Computed values

At the DFT-PBEsol level, HfO6Si2 in C222, no. 21 shows an average volume per atom of 17.2 Å³ per atom. According to DFT-PBEsol, B2GaN4Sc in P-42m, no. 111 (ε = +1.6% along [110], all other strain components zero) has a reciprocal of the direction-averaged inverse hole effective mass of 1.244 m0, a strain energy of 2.637 meV/atom and a σ (uniaxial, tension positive) of 6.124 GPa. According to DFT-PBEsol, SrTaNb2O6 in Amm2 (-3% biaxial strain in the (100) plane, other dimensions held) has a theoretical E_gap of 0.00 eV. At the rev-vdW-DF2 level, HfMoS2Te2 in P3m1 shows an average volume per atom of 23.3 Å³ per atom. At the HSE06@PBE level, Ge2SSe in P21/m, no. 11 (-2.4% uniaxial deformation along [100]) shows a theoretical E_gap of 1.22 eV. As measured, unstrained Ge2SSe (alloy, Pnma) has a band gap of 1.38 eV (polarised absorption and photoreflectance). According to DFT-r2SCAN, RbCaV3O9 in P-6c2 has a maximum spin magnetic moment on a single atom of 0.000 μ_B. According to DFT-PBEsol, a 2D slab of Sb2Te3 (+3% in-plane biaxial strain) has an ionization energy of 5.14 eV. At the PBE+U level, EuRhSi2Tl2 in Imma, no. 74 shows an average volume per atom of 24.5 Å³ per atom.